According to CHGNet 0.3.0 (machine-learned potential), MgZnAl4O8 (F-43m, no. 216) ((111) in-plane biaxial strain of +1.5%) has an energy difference ΔE with respect to the unstrained lattice of 4.333 meV per atom and an average in-plane stress (tensile positive) of 4.617 GPa. At the PBEsol level, tetragonal BaTiO3 (P4mm) (-1.2% uniaxial strain along [110]) (remark: without LO-TO splitting) shows an ω_max(Γ) of 533 cm^-1. In experiments on unstrained BaTiO3 (P4mm), the highest zone-centre phonon is 519 cm⁻¹ (polycrystal, Raman). At the PBE level, Sm2TiAlO6 (P4/mmm, no. 123) (under an applied pressure of 4.5 GPa) shows a net magnetization of 1.10 Bohr magnetons per atom. According to PBEsol, GaGeInO4 (R3m, no. 160) has a theoretical electronic band gap of 0.81 eV. According to GFN1-xTB (tight binding), CuPt-ordered Ga2PAs has a ΔE relative to the P3m1 ordered structure (33% unlike pairs) of -3.746 meV per atom. At the WC level, alpha-CsSnBr3 (under uniaxial strain of +2% in the [110] direction) shows a theoretical minimum vertical band gap of 0.545 eV. According to PBE, La2Co3 (Cmce, no. 64) ((001) in-plane biaxial strain of +1%) has a net magnetization of 0.38 Bohr magnetons per atom. According to PBE, gamma-Si3N4 has a theoretical minimum vertical band gap of 3.408 eV. In experiments on Si3N4 (Fd-3m), the band gap is 4.8 eV (cubic spinel, powder, soft X-ray absorption and emission spectroscopy). According to r²SCAN, NbTi3O8 (C222, no. 21) has a largest on-site spin moment of 0.243 Bohr magnetons. At the PBE+D3(BJ) level, 1T-HfSe2 (under uniaxial strain of -1.6% in the [11-20] direction) shows an a-axis length of 3.707 Å, a lattice constant c of 6.095 Å, a mass density of 7.777 g cm⁻³, a nearest-neighbor distance averaged over all atoms of 2.657 Å, a minimum first-shell distance around Hf of 2.657 Å and a longest Hf bond length in the first coordination shell of 2.669 Å. Experimentally, unstrained HfSe2 (CdI2 type, P-3m1) has a = 3.748 Å. Experimentally, unstrained HfSe2 (P-3m1) has a density of 7.46 g/cm³. At the WC level, Hf2Zr2C3N (R-3m, no. 166) ((10-10) in-plane biaxial strain of +1.6%) shows a theoretical electronic band gap of 0.00 eV. According to r²SCAN, Mn3O4 (Fdd2, no. 43) has a net magnetization of 0.00 Bohr magnetons per atom. Experimentally, Mn3O4 (spinel) has a saturation moment per atom of 0.264 μB. At the PET-OMAD-S (machine-learned potential) level, MgNiH2 (P4/mmm) (+2% biaxial strain in the (001) plane) shows an energy difference ΔE with respect to the unstrained lattice of 4.193 meV per atom and an average in-plane stress (tensile positive) of 3.571 GPa. According to PBEsol, Cs2CuGaCl6 (P-3m1, no. 164) (remark: doubtful) has a hole eff. mass (directional harmonic avg.) of 7.569 m_e. At the WC level, Ir2AgCuAl12 (P3m1) (remark: doubtful: it includes the strain energy of another functional's geometry) shows a formation energy per atom of -0.27 eV atom⁻¹. According to PBE+D3(BJ), tetragonal BiOBr (P4/nmm, no. 129) ((001) in-plane biaxial strain of +0.8%) has a hole eff. mass (directional harmonic avg.) of 1.087 m_e, an energy difference ΔE with respect to the unstrained lattice of 1.073 meV per atom and an average in-plane stress (tensile positive) of 1.050 GPa. At the revPBE level, Ba2FeTaO6 (P4/mmm, no. 123) shows a N(E) within ~0.2 eV of EF of 0.222 states/eV per atom, a spin polarization around the Fermi energy of -61.61 % and a largest on-site spin moment of 3.409 Bohr magnetons. According to PBE+D3(BJ), HfSnTe4 (P-3m1, no. 164) has a N(E) within ~0.2 eV of EF of 0.342 states/eV per atom. According to PBE, MgMnSe2 (P-4m2, no. 115) has a net magnetization of 0.00 Bohr magnetons per atom. At the LAK level, Ge2SiC (R3m, no. 160) shows a theoretical electronic band gap of 0.00 eV. At the PBE+D3(BJ) level, InTe (P6_3/mmc, no. 194) (under uniaxial strain of +1.5% in the [11-20] direction) shows a theoretical electronic band gap of 0.17 eV. Measurements on InTe (P63/mmc) find a band gap of 2.1 eV (film, 1 layer, scanning tunnelling spectroscopy). At the PBEsol level, CsKSnCl6 (P4/nmm, no. 129) shows an energy difference ΔE with respect to the F-43m ordered configuration of -2.956 meV per atom. At the PBE level, Fe3Pd5 (Pmm2, no. 25) shows an average volume per atom of 14.3 Å³/atom. At the PW91 level, MgNiO2 (R-3m, no. 166) (+2.4% (0001) biaxial strain, out-of-plane dimension fixed) shows a largest on-site spin moment of 1.549 Bohr magnetons. According to GW (G0W0 from PBE), SiGe (P3m1, no. 156) ((0001) in-plane biaxial strain of -0.8%) has a theoretical electronic band gap of 0.73 eV. As measured, Si0.5Ge0.5 (alloy, amorphous) has an optical gap of 1.43 eV (film, hydrogenated a-Si,Ge:H, about 50 at.% Ge, magnetron sputtered, Tauc plot). According to PBE, rock-salt InN (Fm-3m) has a VRH Poisson's ratio of 0.243, a polycrystalline longitudinal sound velocity of 5.816 km s⁻¹, a transverse elastic wave velocity in the polycrystal of 3.389 km s⁻¹ and a θD from elastic constants of 472.5 K. When InN (wurtzite, P63mc) is measured, the Debye temperature is 660 K (calorimetric, calorimetry). According to PBE, WMo5N6 (P-3m1, no. 164) has an average volume per atom of 10.1 Å³/atom. According to PBE, Al2PSb (R3m, no. 160) ((0001) in-plane biaxial strain of +1.6%) has an average volume per atom of 26.0 Å³/atom. At the PBE level, Cd3Zn5S5Se3 (Cm, no. 8) shows a CBM effective mass of 0.12 m_e. According to PBEsol, wurtzite ZnTe (remark: without LO-TO splitting) has an ω_max(Γ) of 184 cm^-1. In the lab, ZnTe (zinc blende, F-43m) shows a highest zone-centre phonon of 177 cm⁻¹ (single crystal, 300 K, off-resonance Raman). At the PBE level, EuBaHfTiO6 (F-43m, no. 216) shows an a-axis length of 8.135 Å, a mass density of 7.546 g cm⁻³, a nearest-neighbor distance averaged over all atoms of 2.175 Å, a minimum first-shell distance around O of 1.989 Å and a longest O bond length in the first coordination shell of 2.079 Å. According to PBEsol, Ru2CoNi (P-6m2, no. 187) has a net magnetization of 0.20 Bohr magnetons per atom.